DFT results

- Al2GaP2As (No. 156): DFT-PBEsol E_f -0.48 eV per atom
- CsTaTe3 (No. 194): r²SCAN+rVV10 (remark: doubtful: it includes the strain energy of another functional's geometry) E_f -0.74 eV per atom
- NbWS4, isolated sheet: WC E_f -1.04 eV per atom
- Ba2ZrTiO6 (No. 99): rSCAN (remark: doubtful: it includes the strain energy of another functional's geometry) E_f -3.50 eV per atom
- Co3NiAl4 (No. 146): rSCAN (remark: doubtful: it includes the strain energy of another functional's geometry) E_f -0.42 eV per atom
- antiperovskite Sr3SnO: rSCAN (remark: doubtful: it includes the strain energy of another functional's geometry) E_f -1.70 eV per atom
- W2Nb2S7Se (No. 6): SevenNet-0 (machine-learned potential) (remark: doubtful: it includes the strain energy of another functional's geometry) E_f -0.90 eV per atom
- Ni7AuIn4 (No. 187): PW91 (remark: doubtful: it includes the strain energy of another functional's geometry) E_f 0.03 eV per atom
- vacancy-ordered double perovskite potassium hexabromoselenate: r²SCAN+rVV10 (remark: doubtful: it includes the strain energy of another functional's geometry) E_f -1.20 eV per atom
- MgZn3S3Se (No. 160): DFT-PBE E_f -0.92 eV per atom
- AuFeSe2 (No. 38): DFT-PBEsol (remark: doubtful) E_f 0.16 eV per atom
- iron arsenide (FeAs) (No. 194), initially P63/mmc: AM05 (remark: doubtful: it includes the strain energy of another functional's geometry) E_f -0.11 eV per atom; vs expt.: FeAs (westerveldite, Pnma): formation enthalpy -43.51 kJ/mol (298.15 K)
- Pt3Fe (No. 12): DFT (LDA) (remark: doubtful: it includes the strain energy of another functional's geometry) E_f -0.06 eV per atom; vs expt.: Pt3Fe (Pm-3m): formation enthalpy -82.78 kJ/mol, or -0.2145 eV/atom (high-temperature direct synthesis calorimetry)
- Ga6N5P (No. 8): DFT-PBE (remark: doubtful: it includes the strain energy of another functional's geometry) E_f -0.32 eV per atom
- BiAlO3 (No. 160): DFT-PBE E_f -2.03 eV per atom
- Rb2CuSbCl6 (No. 164): DFT-PBEsol E_f -1.25 eV per atom
- Mg5S4Te (R3m): PET-MAD-S 1.6 (machine-learned potential) E_f -1.52 eV per atom
- SrAlSn (P-6m2): BLYP (remark: doubtful: it includes the strain energy of another functional's geometry) E_f -0.43 eV per atom
- AlBa2NbO6 (No. 123): DFT (LDA) (remark: doubtful: it includes the strain energy of another functional's geometry) E_f -3.29 eV per atom
- phosphorus pentasulfide (P2S5) (No. 43): BLYP (remark: doubtful: it includes the strain energy of another functional's geometry) E_f 0.03 eV per atom; vs expt.: P4S10 (P-1): formation enthalpy -309.2 kJ/mol, or -0.2289 eV/atom (298 K)
- Rb3FeF6 (No. 139): DFT-PBEsol E_f -2.51 eV per atom
- GeSnSTe (No. 38): PET-OMat-S (machine-learned potential) (remark: doubtful: it includes the strain energy of another functional's geometry) E_f -0.24 eV per atom
- Na2MnZnP2 (No. 115): SevenNet-0 (machine-learned potential) E_f -0.39 eV per atom
- Mg2TlGa (No. 216): rSCAN E_f 0.10 eV per atom
- NbReSSe3 (No. 156): PBE+D3(BJ) E_f -0.55 eV per atom
- zirconium diselenide (ZrSe2) (No. 225): DFT-PBEsol E_f -1.05 eV per atom
- TaNbCSi (R3m): DFT (r2SCAN) E_f -0.43 eV per atom
- Cd3HgZn2Te6 (No. 8): LAK (remark: doubtful: it includes the strain energy of another functional's geometry) E_f -0.48 eV per atom
- PZT 50/50 (Pb2ZrTiO6) (No. 160): vdW-DF-cx E_f -2.64 eV per atom
- LuScO2Cl2 (No. 99): SevenNet-l3i5+D3(BJ) (machine-learned potential) (remark: doubtful: it relaxed to a cell whose proportions differ from the given one's by over 8%) E_f -3.09 eV per atom
- Y2InAs3 (P-6m2): DFT-PBEsol E_f -0.90 eV per atom
- CsBaI3 (No. 221): AM05 E_f -1.96 eV per atom